Sr₃P₂H₄ in Pna2₁ by DFT-HSE06 -> calculated band gap 1.89 eV
NaY₂S₃ in P6₃/mmc by DFT-r2SCAN -> cohesive energy 5.15 eV/atom, states at Fermi level 0.396 per eV per atom
LaGdSiO₅ in P2₁/c by DFT-r2SCAN -> largest atomic moment 6.85 μB, magnetisation 0.00 T, lead of parallel spins over the best other order -3 meV per magnetic atom
MgCo₄Si₂ in P4₂/mnm, H interstitial defect by DFT-r2SCAN -> binding energy of one added H atom -0.14 eV, volume that one added H atom takes up 1.4 Å³, change of the cell's net moment with one H atom added -1.52 μB, net moment lost on adding one H atom 1.52 μB
tetragonal TlInTe₂, H interstitial defect by the study of a defect (r2SCAN, against HSE06's band edges) -> defect's formation energy in mid-gap, under the growth that favours it 1.56 eV
4H-SiC, (112̄0)-oriented surface by DFT-r2SCAN -> ionization energy 5.60 eV; vs expt.: SiC (phase not stated): ionisation energy = 6.46 eV (p-type; sum of electron affinity and band gap)
BaPtSb in P2₁3 by DFT-r2SCAN -> magnetic moment 0.00 μB per atom
Sc₂Hf₅NbN₈ in P3̄m1 by DFT-r2SCAN -> density 10.81 g/cm³, energy above competing phases 21 meV/atom, cohesive energy 7.22 eV/atom, states at Fermi level 0.22 per eV per atom
Ba₃La₅Ga₁₂ in P6̄m2 by r2SCAN+rVV10 -> volume 28.0 Å³ per atom
Ge₃₁MoAsTe₇Se₂₄ in Cm, (010)-oriented surface by r2SCAN+rVV10 -> surface energy 0.49 J/m²
SrB₂Se₄ in Cccm by DFT-HSE06 -> calculated band gap 2.56 eV
Ta2VO6 in P42/mnm by r2SCAN+U -> shear modulus 93 GPa, Young's modulus 243 GPa
Ba₄Sb₂Te in I4̄2d, (112)-oriented surface by r2SCAN+rVV10 -> surface energy 0.62 J/m²
RbScTe₂ in R3̄m by r2SCAN+rVV10 -> shear modulus 21 GPa, Young's modulus 52 GPa
CaYScO₄ in Pnma by DFT-HSE06 -> calculated least direct gap 5.16 eV, calculated band gap with spin-orbit coupling 5.16 eV
K₂Ba₂Ni₃TeO₁₂ in P3̄m1 by r2SCAN+U -> magnetic moment 0.00 μB per atom
α-PbO2-type MnF₂ by r2SCAN+U -> shear modulus 25 GPa, Young's modulus 69 GPa; vs expt.: MnF2 (P42/mnm): shear modulus = 30 GPa (single crystal, Voigt-Reuss-Hill average of measured single-crystal constants)
Y₂ZnTe₄ in Pnma by DFT-HSE06 -> formation energy -1.34 eV per atom
Ni3Ru2Al6 in Immm, (101) surface, no spin by DFT (LDA) -> surface energy 2.30 J/m²
Mg3Cu2 in C2/m, (20-1) surface by DFT (LDA) -> work function 3.41 eV
SnTa4Nb4O21 in P2/c by DFT-r2SCAN -> magnetic moment 0.00 μB per atom
Li₄Sr₃Si₂N₆ in C2/m by PBE0 -> volume 12.1 Å³ per atom
K3AgMg4(PO4)4·4H2O in P1 by DFT-r2SCAN -> bulk modulus 47 GPa
Li₇BaBi in P3m1 by DFT-PBEsol -> shear modulus 8 GPa, Young's modulus 21 GPa
Na2HgCd2Te4 in C2/c, (110) surface by DFT-r2SCAN -> surface energy 0.17 J/m²
CsLi₁₀MgGeSb₃S₁₆ in P1̄ by r2SCAN+rVV10 -> density 2.64 g/cm³, energy above competing phases 34 meV/atom, cohesive energy 3.54 eV/atom
hermannroseite (CaCu(PO₄)(OH)) by DFT-r2SCAN (remark: the magnetic order is undecided) -> largest atomic moment 0.69 μB, magnetisation 0.13 T, lead of parallel spins over the best other order 0.0 meV per magnetic atom
K₂Li₂SrNiAs₂S₂ in Pmma by DFT-r2SCAN -> formation energy -1.15 eV per atom
BaAg in Cmcm by r2SCAN+rVV10 -> formation energy -0.23 eV per atom
Sc₃AlO₆ in R3̄, (112̄3)-oriented surface by DFT-r2SCAN -> adsorption energy of whole H2 in r2SCAN -0.21 eV
ZrSn(BO3)2 in R-3 by DFT-r2SCAN -> calculated band gap 3.76 eV
CsHf₂Ge₂As₂ in I4/mmm by r2SCAN+rVV10 -> density 8.23 g/cm³, energy above competing phases 24 meV/atom, cohesive energy 4.80 eV/atom, states at Fermi level 0.18 per eV per atom